We ran r2SCAN on tetragonal CaNb2O6Pb [P4/mmm, tetragonal] and found that its N(E) within ~0.2 eV of EF is 0.324 states/eV per atom. When SrEuAl8 [Cmmm] is calculated with r2SCAN+D3(BJ), the magnetic moment per atom is 0.69 μ_B/atom. We ran r2SCAN on monoclinic C3Nb2Ta [C2/m, monoclinic] (39% unlike-species pairs, C2/m ordering) and found that its density is 9.965 g/cm^3, its average nearest-neighbor distance is 2.233 angstrom, its lattice constant a is 11.98 angstrom, its length of lattice vector b is 3.107 angstrom, its length of lattice vector c is 7.591 angstrom and its β (conventional cell) is 108.1 degrees. When a two-dimensional (2D) nanosheet of InSb3Te6 is calculated with r2SCAN (remark: doubtful), the calculated Eg^dir is 0.921 eV. We ran GFN1-xTB (tight binding) on Ti4NbN5 [R-3m] and found that its atomic volume is 8.6 Å³/atom. We ran r2SCAN+rVV10 on orthorhombic AlAs2Ga3Sb2 [Pmm2, orthorhombic] ((100) plane strained biaxially by +3%) (remark: doubtful: the gap is so narrow that the bands may be crossed or inverted) and found that its calculated band gap Eg is 0.08 eV. We ran PBE+U on orthorhombic Ag2EuTe2 [Pnma, orthorhombic] and found that its atomic volume is 29.0 Å³/atom. We ran PBEsol on rhombohedral CGe4HfSi4 [R3m, rhombohedral] and found that its N(E) within ~0.2 eV of EF is 0.498 states/eV per atom. We ran PBE+U on tetragonal F2Li2NiO [P4/nmm, tetragonal] and found that its magnetic moment per atom is 0.00 μ_B/atom. When monoclinic CdHg5S6 [C2, monoclinic] is calculated with PW91 (remark: doubtful: it includes the strain energy of another functional's geometry), the E_form is -0.19 eV per atom. When tetragonal NbP (niobium phosphide) [I4_1md, tetragonal] ((001) plane strained biaxially by +1%) is calculated with PBEsol, the calculated band gap Eg is 0.00 eV. In the lab, unstrained NbP (non-centrosymmetric tetragonal, I41md) shows a band gap of 0 eV (metallic, no gap). When hexagonal BiLi6N [P-6m2, hexagonal] is calculated with SCAN, the N(E) within ~0.2 eV of EF is 0.033 states/eV per atom.